First-principles data

compound & symmetry & case & expt. & functional & remark & result \\
\hline
Co4Ni3 & R3 & - & - & r2SCAN+rVV10 & - & largest local moment 2.01 Bohr magnetons; saturation magnetisation μ_0M_s 1.49 T; magnitude of the spin polarization at the Fermi level 64 %; FM stabilisation energy against the most favourable competing order 189 meV per magnetic atom \\
Ca$_2$Cu$_3$Ga$_6$ & R$\bar{3}$c, rhombohedral & - & - & r2SCAN, from the optical spectrum & - & plasma frequency ω$_p$ of the free electrons 3.41 eV \\
MgIrZn$_2$ & Cmcm, orthorhombic & - & - & DFT-r2SCAN & - & magnetic moment per atom 0.00 μB per atom \\
trigonal tellurium & - & - & band gap 0.33 eV & DFT-HSE06 & - & calculated E$_g$ (direct) 0.63 eV \\
Cu$_2$CdSiTe$_2$Se$_2$ & Fmm2, orthorhombic & temperature: 300, mass of: Cd, mass: 200.6 & - & Boltzmann equation in r2SCAN+rVV10, with Cd's mass set to 200.6 & - & share of κ$_{lat}$ due to interband phonon tunnelling at 300 K (r2SCAN, Boltzmann equation, mass substitution on one element) 3.00 %; four-phonon contribution to the total scattering rate of heat-carrying phonons at 300 K with one element's mass modified (BTE, r2SCAN) 15.0 %; mean free path above which phonons carry half of the heat at 300 K (Boltzmann transport equation, r²SCAN, altered mass for one element) 114.8 nm; lattice thermal conductivity along the a axis at 300 K from the Boltzmann transport equation in r2SCAN with the atomic mass of one element changed 2.89 W/m-K; b-axis lattice thermal conductivity at 300 K (BTE, r2SCAN) with the atomic mass of one element changed 2.84 W/m-K; lattice thermal conductivity along the c axis at 300 K (BTE, r2SCAN, one element's mass modified) 2.24 W/m-K \\
NaInGeSe$_4$ & P2$_1$/c, monoclinic & - & - & DFT-HSE06 & - & calculated band gap 2.43 eV \\
Pd$_5$B$_2$ & C2/c, monoclinic & - & - & DFT-r2SCAN & - & G-modulus 55 GPa; elastic modulus 151 GPa \\
cubic boron monoarsenide & - & - & - & ensemble Monte Carlo (on r2SCAN's valleys corrected by HSE06) & with couplings borrowed from higher states & electron velocity roll-off from the peak field E$_p$ to 2E_p 4 %; maximum electron drift velocity 1.02 10⁷ cm/s; electric field to reach 90% of the maximum electron drift velocity 33 kV/cm; longitudinal electron mobility (∥ E, Monte Carlo) 1000 cm²/(V s); average energy per electron in an electric field of 100 kV/cm 0.313 eV; transient electron drift velocity averaged over the initial 50 nm at 100 kV/cm 1.43 10⁷ cm/s \\
Ti3N2 & R-3c & - & - & DFT-r2SCAN & - & density 5.12 g cm⁻³; ΔE vs. competing phases 56 meV per atom; atomisation energy per atom 6.34 eV atom⁻¹; total DOS at the Fermi energy 0.39 per eV per atom \\
Ti$_4$MnBi$_2$ & I4/mcm, tetragonal & - & - & r2SCAN+rVV10 & - & largest local moment 2.27 Bohr magnetons; saturation magnetisation μ_0M_s 0.08 T; magnitude of the spin polarization at the Fermi level 70 %; FM stabilisation energy against the most favourable competing order 24 meV per magnetic atom \\
ordered In$_{0.75}$Al$_{0.25}$N & Cm, monoclinic & - & - & Boltzmann equation in r2SCAN & - & coherence fraction κ$_C$/(κ$_P$ + κ$_C$) at 300 K from r2SCAN BTE calculations 0.09 %; max/min LTC anisotropy at 300 K (DFT-r2SCAN + BTE) 1.30; κ$_{lat}$ along the lowest-conductivity axis (T = 300 K, BTE, r²SCAN) 52.11 W/m-K; mean fractional phonon linewidth at T = 300 K from r²SCAN Boltzmann transport calculations 0.38 %; average κ$_L$ (r2SCAN, 300 K) 58.64 W/m-K \\
tricalcium tungstate (Ca$_3$WO$_6$) & P2$_1$/c, monoclinic & - & - & r2SCAN, of the electrons alone, at long wavelengths & - & refractive index anisotropy (Δn) 0.038; refraction index 2.011 \\
Sr$_3$Nb$_2$O$_7$ & I4/mmm, tetragonal & (103) surface plane & - & DFT-r2SCAN & - & surface formation energy 1.11 J/m^2 \\
Ba$_2$BiIrO$_6$ & R$\bar{3}$, rhombohedral & - & - & DFT-r2SCAN & - & largest local moment 0.85 Bohr magnetons; saturation magnetisation μ_0M_s 0.00 T; FM stabilisation energy against the most favourable competing order -3 meV per magnetic atom \\
P$_4$O$_7$S & P$\bar{1}$, triclinic & - & - & r2SCAN+rVV10 & - & density 2.46 g cm⁻³; ΔE vs. competing phases 80 meV per atom; atomisation energy per atom 4.82 eV atom⁻¹ \\
Mg$_2$IrCu$_3$ & R$\bar{3}$m, rhombohedral & (21$\bar{3}$1) surface plane & - & DFT-r2SCAN & - & surface formation energy 1.59 J/m^2 \\
Ho$_3$S$_4$ & Cmmm, orthorhombic & - & - & linear response in r2SCAN & - & electron-phonon coupling parameter λ$_{el}$-ph 0.26 \\
LaPd$_2$GeSb & P4/nmm, tetragonal & - & - & r2SCAN+rVV10 & - & volume 21.0 Å³ per atom \\
Mg$_4$PdCu & I422, tetragonal & - & - & DFT-r2SCAN & - & volume 18.2 Å³ per atom \\
Sc$_2$In$_3$ & P4/m, tetragonal & - & - & DFT-r2SCAN & - & bulk modulus 69 GPa \\
In$_6$TeO$_{12}$ & R$\bar{3}$, rhombohedral & - & - & Boltzmann equation in r2SCAN & - & coherence fraction κ$_C$/(κ$_P$ + κ$_C$) at 300 K from r2SCAN BTE calculations 10.00 %; max/min LTC anisotropy at 300 K (DFT-r2SCAN + BTE) 1.30; κ$_{lat}$ along the lowest-conductivity axis (T = 300 K, BTE, r²SCAN) 4.63 W/m-K; mean fractional phonon linewidth at T = 300 K from r²SCAN Boltzmann transport calculations 2.40 %; average κ$_L$ (r2SCAN, 300 K) 5.09 W/m-K \\
AgAlTeS & Cc, monoclinic & - & - & HSEsol & - & heat of formation -0.65 eV atom⁻¹ \\
Ag$_2$In$_2$GeS$_6$ & Cc, monoclinic & - & - & r2SCAN+rVV10 & - & heat of formation -0.52 eV atom⁻¹ \\
Cu$_3$VTe$_3$Se & R3m, rhombohedral & - & - & DFT-HSE06 & - & volume 25.7 Å³ per atom \\